## Co2Cu3Al2 in R3m, +1% biaxial strain in the (0001) plane
DFT-PBEsol results
calculated E_gap: 0.00 eV

## Pb2SrHfO6 in Fm-3m
DFT-r2SCAN results
remark: doubtful: it includes the strain energy of another functional's geometry
ΔHf: -1.81 eV per atom

## GaAlB2N4 in Cm, +3% uniaxial strain along [001], other dimensions held
PBE0@PBE results
calculated minimum direct energy gap: 5.732 eV

## CdZnGa4O8 in F-43m
DFT-PBE results
remark: doubtful
harmonic average of the effective mass of holes over crystal directions: 2.071 m_e

## cobalt chromite spinel
revTPSS results
maximum site-projected spin moment: 2.747 Bohr magnetons

## LuTaPtZn in P4mm
DFT-r2SCAN results
atomic volume: 18.2 Å^3/atom

## LiOH (lithium hydroxide) in R3m
DFT-PBEsol results
atomic volume: 7.5 Å^3/atom
measured: LiOH (P4/nmm): volume = 9.08 Å³/atom (diffraction)

## InGaN2 in P3m1
GW (G0W0@PBEsol) results
calculated E_gap: 0.99 eV
measured: In0.5Ga0.5N (alloy, wurtzite, P63mc): band gap = 1.75 eV (film, 295 K, optical absorption)